{"formula": "sodalite-type zinc oxide", "xc": "PBEsol", "average volume per atom [Å^3/atom]": 14, "measured": "ZnO (P63mc): volume 11.90 Å³/atom (293 K, diffraction)"}
{"formula": "Ba2PbWO6 (11-2) surface", "sg": "C2/m", "xc": "r2SCAN", "VBM depth below vacuum [eV]": 5.7}
{"formula": "Zn2FeRu(P2O7)2", "sg": "P-1", "xc": "r2SCAN+rVV10", "remark": "the magnetic order is undecided", "largest site-resolved magnetic moment [μB]": 3.42, "μ_0M [T]": 0.19, "lowest energy among non-FM spin configurations, referenced to FM [meV per magnetic atom]": -1}
{"formula": "TiTaN2", "sg": "P4/mmm", "xc": "r2SCAN", "average volume per atom [Å^3/atom]": 10}
{"formula": "KNaTiGeO5", "sg": "P1", "xc": "r2SCAN", "rigidity modulus [GPa]": 11, "Young's modulus [GPa]": 28}
{"formula": "Ac4AsP3 (210) surface", "sg": "Pm-3m", "xc": "r2SCAN", "surface energy γ [J/m²]": 0.9}
{"formula": "Ag2GeTeS2", "sg": "Imm2", "case": "P_S", "xc": "the study of a defect (r2SCAN+rVV10, against HSE06's band edges)", "energy of formation of the defect with the Fermi energy at the gap centre, in the growth limit that favours it [eV]": 0.91}
{"formula": "MgFeO2", "sg": "Pmmn", "xc": "r2SCAN+U", "formation energy [eV per atom]": -2.2}
{"formula": "Cs2MgTe2", "sg": "Ibam", "xc": "HSE06", "computed direct band gap [eV]": 3.38, "computed band gap with SOC [eV]": 3.08}
{"formula": "Si3C3H4", "sg": "C222_1", "xc": "r2SCAN", "magnetic moment [μB/atom]": 0.0}
{"formula": "La15AuO24 (101) surface", "sg": "I4/m", "xc": "r2SCAN", "surface energy γ [J/m²]": 1.0}
{"formula": "CdZn2Sn3N6", "sg": "P21", "xc": "r2SCAN+rVV10", "magnetic moment [μB/atom]": 0.0}
{"formula": "TiCrC2", "sg": "P2_1/m", "xc": "r2SCAN", "formation energy [eV per atom]": -0.4}
{"formula": "Mg5Zn7O12 (001) surface", "sg": "Pm", "xc": "r2SCAN+rVV10", "remark": "about 0.5 eV less on a face of like energy", "IE (semilocal DFT) [eV]": 6.60, "depth of the conduction band minimum below the vacuum level in semilocal DFT [eV]": 4.25}
{"formula": "ZrTaC2", "sg": "I4_1/amd", "xc": "r2SCAN", "rigidity modulus [GPa]": 207, "Young's modulus [GPa]": 500}
{"formula": "K2Nb3Se6", "sg": "P6_3/mcm", "xc": "r2SCAN", "density ρ [g/cm3]": 5.11, "E_compound − E_competing phases [meV/atom]": 8, "cohesive energy per atom [eV per atom]": 4.50, "total density of states (TDOS) at E_F [per eV per atom]": 0.40}